Calculated properties

| Formula | Symmetry | Functional | Result | experiment |
|---|---|---|---|---|
| Cu3Au-type Pt3In | - | r²SCAN | cell volume per atom 16 A^3/atom | volume 15.86 Å³/atom (diffraction) |
| hexagonal ScGa3O6 | P-6m2, no. 187 | PBEsol | elastic stiffness coefficient c13 93.43 GPa; elastic stiffness coefficient c33 299.3 GPa; elastic stiffness coefficient c44 75.46 GPa; isotropic Poisson ratio (VRH) 0.369; aggregate compressional wave velocity VP 6.920 km/s; shear sound speed (polycrystalline) 3.148 km/s | - |